Calculations on the (110) surface of Ba3 O6 W1 in Fm-3m with r²SCAN+rVV10 (remark: the crystal distorts in a learned potential) yield an EA (semi-local DFT) of 2.21 eV and an ionization potential (semilocal DFT) of 5.34 eV. With r2SCAN, we obtain for the (100) surface of orthorhombic perovskite LaYO3 (remark: about 0.3 eV more on a face of like energy) an EA (semi-local DFT) of 0.73 eV and an ionization potential (semilocal DFT) of 5.73 eV. Calculations on the (100) surface of NaCl-type MnTe with r²SCAN+rVV10 (remark: about 0.5 eV more on a face of like energy; a learned potential puts a cut that couldn't be used 0.05 J/m² lower) yield an EA (semi-local DFT) of 3.78 eV and an ionization potential (semilocal DFT) of 4.33 eV. As measured, MnTe (P63mc) has an ionisation energy of 5 eV (film, UPS work function plus XPS valence-band maximum). With r²SCAN+rVV10, we obtain for the (001) surface of O11 V2 W2 in P-1 an EA (semi-local DFT) of 6.46 eV and an ionization potential (semilocal DFT) of 8.42 eV. Calculations on the (100) surface of β-PbO in Pbcm with r²SCAN+rVV10 yield an EA (semi-local DFT) of 2.49 eV and an ionization potential (semilocal DFT) of 4.89 eV. With r²SCAN+rVV10, we obtain for the (010) surface of As1 In1 O4 in Pbcn an EA (semi-local DFT) of 6.35 eV and an ionization potential (semilocal DFT) of 8.81 eV. With r²SCAN+rVV10, we obtain for the (120) surface of Y2WO6 in P212121 (remark: about 0.3 eV less on a face of like energy) an EA (semi-local DFT) of 3.21 eV and an ionization potential (semilocal DFT) of 7.11 eV. Calculations on the (11-20) surface of Fe1 Mn2 Nb1 O6 in R3 with r²SCAN+U+rVV10 (remark: a learned potential puts a cut that couldn't be used 0.29 J/m² lower) yield an EA (semi-local DFT) of 4.04 eV and an ionization potential (semilocal DFT) of 5.89 eV. Calculations on the (103) surface of F2 S1 Sr2 in I4/mmm with r²SCAN+rVV10 yield an EA (semi-local DFT) of 0.21 eV and an ionization potential (semilocal DFT) of 4.25 eV. With r²SCAN+rVV10, we obtain for the (010) surface of As3 Ho2 O12 Tl1 in C2/c (remark: 4f levels left out) an EA (semi-local DFT) of 5.68 eV and an ionization potential (semilocal DFT) of 8.05 eV. With r²SCAN+rVV10, we obtain for the (100) surface of F2 Ga8 O11 in C2/m an EA (semi-local DFT) of 4.18 eV and an ionization potential (semilocal DFT) of 7.33 eV. Calculations on the (001) surface of Bi1 O5 Ru1 in P1 with r²SCAN+rVV10 yield an EA (semi-local DFT) of 6.67 eV and an ionization potential (semilocal DFT) of 6.95 eV. With r²SCAN+rVV10, we obtain for the (010) surface of Cu1 Li1 P4 Rb4 Sc2 in I222 an EA (semi-local DFT) of 0.03 eV and an ionization potential (semilocal DFT) of 1.08 eV. With r²SCAN+U+rVV10, we obtain for the (001) surface of LiCa2Mg12Ni4AlO20 in P-1 an EA (semi-local DFT) of 0.47 eV and an ionization potential (semilocal DFT) of 4.24 eV. Calculations on the (001) surface of Cd10P2O4S9F4 in P1 with r²SCAN+rVV10 yield an EA (semi-local DFT) of 5.08 eV and an ionization potential (semilocal DFT) of 6.72 eV. With r²SCAN+rVV10, we obtain for the (010) surface of Nb6 O16 Sr1 in Amm2 (remark: a learned potential puts a cut that couldn't be used 0.30 J/m² lower; the crystal distorts in a learned potential) an EA (semi-local DFT) of 4.22 eV and an ionization potential (semilocal DFT) of 6.42 eV. With r²SCAN+rVV10, we obtain for the (10-10) surface of Ca3 Cd7 Cl10 H10 O10 in P3m1 an EA (semi-local DFT) of 4.32 eV and an ionization potential (semilocal DFT) of 7.69 eV. Calculations on the (0001) surface of Cs3 K1 O6 Te2 in P-3m1 with r²SCAN+rVV10 (remark: about 0.5 eV more on a face of like energy) yield an EA (semi-local DFT) of 0.35 eV and an ionization potential (semilocal DFT) of 4.11 eV. With r²SCAN+rVV10, we obtain for the (100) surface of Dy1 La1 O3 in Pnma (remark: 4f levels left out) an EA (semi-local DFT) of 0.88 eV and an ionization potential (semilocal DFT) of 5.83 eV. With r²SCAN+rVV10, we obtain for the (10-10) surface of BaBPO5 in P3221 an EA (semi-local DFT) of 0.80 eV and an ionization potential (semilocal DFT) of 7.19 eV. With r2SCAN, we obtain for the (110) surface of cubic BN (remark: about 0.6 eV more on a face of like energy) an EA (semi-local DFT) of 1.59 eV and an ionization potential (semilocal DFT) of 6.61 eV. In experiments on BN (cubic, F-43m), the electron affinity is -0.3 eV. With r²SCAN+rVV10, we obtain for the (11-220) surface of BaSr4O5 in P63/mmc an EA (semi-local DFT) of 0.35 eV and an ionization potential (semilocal DFT) of 3.87 eV. With r²SCAN+rVV10, we obtain for the (010) surface of Br1 Ga1 I2 V1 in Cmcm (remark: about 0.6 eV less on a face of like energy; the crystal distorts in a learned potential) an EA (semi-local DFT) of 4.13 eV and an ionization potential (semilocal DFT) of 5.28 eV. With r²SCAN+rVV10, we obtain for the (001) surface of Be1 Cs2 I4 in Pnma an EA (semi-local DFT) of 1.08 eV and an ionization potential (semilocal DFT) of 5.66 eV. With r²SCAN+rVV10, we obtain for the (100) surface of O6 W1 Zn3 in C2/c (remark: about 0.4 eV more on a face of like energy) an EA (semi-local DFT) of 3.59 eV and an ionization potential (semilocal DFT) of 6.47 eV. With r2SCAN, we obtain for the (010) surface of CaAlGeN3 in Cc an EA (semi-local DFT) of 1.07 eV and an ionization potential (semilocal DFT) of 4.20 eV. With r²SCAN+rVV10, we obtain for the (010) surface of Bi1 O9 V3 in C222_1 (remark: about 0.5 eV less on a face of like energy; a learned potential puts a cut that couldn't be used 0.06 J/m² lower) an EA (semi-local DFT) of 6.23 eV and an ionization potential (semilocal DFT) of 9.09 eV. With r²SCAN+rVV10, we obtain for the (011) surface of weberite-type Gd3NbO7 in Cmcm (remark: the crystal distorts in a learned potential) an EA (semi-local DFT) of 3.06 eV and an ionization potential (semilocal DFT) of 6.26 eV. Calculations on the (10-2) surface of HgF2·H2O in P2_1 with r²SCAN+rVV10 yield an EA (semi-local DFT) of 5.35 eV and an ionization potential (semilocal DFT) of 7.67 eV. With r²SCAN+rVV10, we obtain for the (-211) surface of C5 Ca1 Mg2 Mn2 N10 in P-1 an EA (semi-local DFT) of 1.73 eV and an ionization potential (semilocal DFT) of 4.31 eV. Calculations on the (111) surface of double perovskite La2MgIrO6 with r2SCAN (remark: about 1.7 eV less on a face of like energy) yield an EA (semi-local DFT) of 4.49 eV and an ionization potential (semilocal DFT) of 4.78 eV. With r²SCAN+rVV10, we obtain for the (11-20) surface of 6H-SiC in P6_3mc an EA (semi-local DFT) of 3.80 eV and an ionization potential (semilocal DFT) of 6.15 eV. As measured, SiC (6H, P63mc) has an electron affinity of 3.8 eV. As measured, SiC (phase not stated) has an ionisation energy of 6.46 eV (p-type; sum of electron affinity and band gap).